antifluorite Ir2P: calculated and measured properties

### Lattice constant a
| source | value | notes |
|---|---|---|
| DFT-r2SCAN | 5.557 Å | calculated |
| DFT-PBEsol | 5.533 Å | calculated |
| DFT-PBE | 5.59 Å | calculated |
| measured | 5.546 Å | cubic |
| measured | 5.535 Å | antifluorite |

### Volume
| source | value | notes |
|---|---|---|
| PET-OMat-S (machine-learned potential) | 14.56 Å³/atom | calculated |
| SevenNet-0 (machine-learned potential) | 14.6 Å³/atom | calculated |
| optB86b-vdW | 14.47 Å³/atom | calculated |
| DFT-PBE | 14.55 Å³/atom | calculated |
| DFT (LDA) | 13.92 Å³/atom | calculated |
| DFT-r2SCAN | 14.23 Å³/atom | calculated |
| AM05 | 14.02 Å³/atom | calculated |
| SevenNet-l3i5 (machine-learned potential) | 14.6 Å³/atom | calculated |
| MACE-MPA-0 (machine-learned potential) | 14.24 Å³/atom | calculated |
| DFT-PBEsol | 14.12 Å³/atom | calculated |
| PET-OMAD-S (machine-learned potential) | 14.14 Å³/atom | calculated |
| measured | 14.19 Å³/atom | diffraction |

### Bulk modulus
| source | value | notes |
|---|---|---|
| DFT-r2SCAN | 303 GPa | calculated |
| MACE-MPA-0 (machine-learned potential) | 283.9 GPa | calculated |
| DFT-PBEsol | 307 GPa | calculated |
| AM05 | 310.1 GPa | calculated |
| PET-OMat-S (machine-learned potential) | 272 GPa | calculated |
| DFT (LDA) | 326.6 GPa | calculated |
| DFT-PBE | 279.9 GPa | calculated |
| PET-OMAD-S (machine-learned potential) | 290.3 GPa | calculated |
| measured | 306 GPa | cubic anti-fluorite (CaF2-type), 300 K, synchrotron powder XRD in diamond anvil cell |